Computed values

Cs2ClBr (P4/mmm, No. 123), substitutional sulfur impurity at the bromine site, biaxial ε∥ = +1.2% on (001), 25% S / PBEsol / net spin moment of the cell 1 μB / largest spin moment on one atom 0.424 μB
GaAlInP2As (Cm) / PBE+D3(BJ) (remark: doubtful: it includes the strain energy of another functional's geometry) / energy of formation -0.36 eV per atom
rock-salt CaS (Fm-3m), Bi substituting for S, 25% Bi / PBEsol / lattice constant a 5.864 Å / mean distance from the doped site to its 6 nearest neighbours 2.932 Å / change in volume per atom 12.83 %
chalcopyrite ZnSnP2, substitutional bismuth impurity at the tin site, 1 of 8 replaced / r2SCAN / computed gap between filled and empty levels 0.000 eV
WMoTe4 (Cm, No. 8) / GLLB-SC / computed band gap 1.12 eV
CdBiS2Br (C2/m, No. 12) / PBEsol / energy of formation -0.63 eV per atom
SnS2 (Fd-3m), (001) surface, 13.2 Å film / PBE0@PBE / electron affinity 4.61 eV [experimental value: SnS2 (2H polytype, hexagonal layered, P-3m1): electron affinity 4.16 eV (single crystal, (001) face, 300 K, IPES and XPS secondary electron cut-off)]
CaAlAs (P3m1) / PBEsol / energy of formation -0.61 eV per atom
stannite-type Cu2ZnSnS4, substitutional antimony impurity at the zinc site, 1 of 4 replaced / PBEsol / lattice constant a 5.459 Å / lattice constant c 10.82 Å / mean distance from the doped site to its 4 nearest neighbours 2.649 Å / change in volume per atom 3.740 %
In5AlN6 (P3m1), Si substituting for In (site 1 of 5), 1 in 15 / PET-OMAD-S (machine-learned potential) / substitution energy -2.75 eV
PtPdSe2S2 (Pc, No. 7), nanosheet, 2-layer-thick film / HSE06@PBE / computed band gap 1.35 eV
Y2CSe (R-3m), (11-20) surface, 7.4 Å film / PBE (remark: doubtful: it includes the strain energy of another functional's geometry) / surface energy 1.26 J/m²
MgCdZn3O5 (R3m) / SevenNet-0 (machine-learned potential) / energy of formation -1.59 eV per atom
Ge2BiSbTe5 (Cm, No. 8), (010) surface plane, slab thickness = 12.1 Å / PBE (remark: doubtful: it includes the strain energy of another functional's geometry) / surface energy 0.12 J/m²
AlSb (P3m1, No. 156), substitutional lead impurity at the aluminum site, 1 of 18 replaced / r2SCAN / computed widest gap near the Fermi level 0.267 eV / computed gap between filled and empty levels 0.000 eV [experimental value: undoped AlSb (F-43m): band gap 1.6 eV]
Ga2Al2NP3 (C2, No. 5), substitutional oxygen impurity at the nitrogen site, 1 of 4 replaced / PBE+D3(BJ) (remark: doubtful) / net spin moment of the cell 0.222 μB / largest spin moment on one atom 0.032 μB
Na5MnO4 (Pmn21, No. 31) / PW91 / computed widest gap near the Fermi level 0.785 eV / computed gap between filled and empty levels 0.680 eV
LuCo3B2 (P6/mmm, No. 191) / r2SCAN / density of states within about 0.4 eV of the Fermi level 0.522 states/eV per atom
ScZnAlO4 (R3m), Ti substituting for Sc, 1 in 4 / LDA / lattice constant a 3.169 Å / lattice constant c 25.12 Å / mean distance from the doped site to its 6 nearest neighbours 2.042 Å / change in volume per atom -0.903 %
WMo3Se6Te2 (P3m1, No. 156), neutral tungsten-on-molybdenum antisite (site 1 of 3), 36 atoms per supercell, pure elements as reference / MACE-MPA-0+D3(BJ) (machine-learned potential) / defect formation energy 0.48 eV
Ga2AlN3 (P3m1, No. 156), substitutional oxygen impurity at the nitrogen site (site 1 of 6), 1 of 24 replaced / PBEsol / lattice constant a 3.165 Å / lattice constant c 15.43 Å / mean distance from the doped site to its 4 nearest neighbours 1.990 Å / change in volume per atom 0.818 %
ZrVSe4 (Pc), (010) surface, 12.6 Å film / MACE-MPA-0 (machine-learned potential) / surface energy 0.57 J/m²
Sr2Co2O5 (P4/mmm, No. 123), neutral cobalt vacancy (14-fold site), 36 atoms per supercell, pure elements as reference / SCAN (remark: doubtful: it includes the strain energy of another functional's geometry) / defect formation energy 3.30 eV
InGaN2 (Cm, No. 8) / PBEsol / volume 13.3 Å³ per atom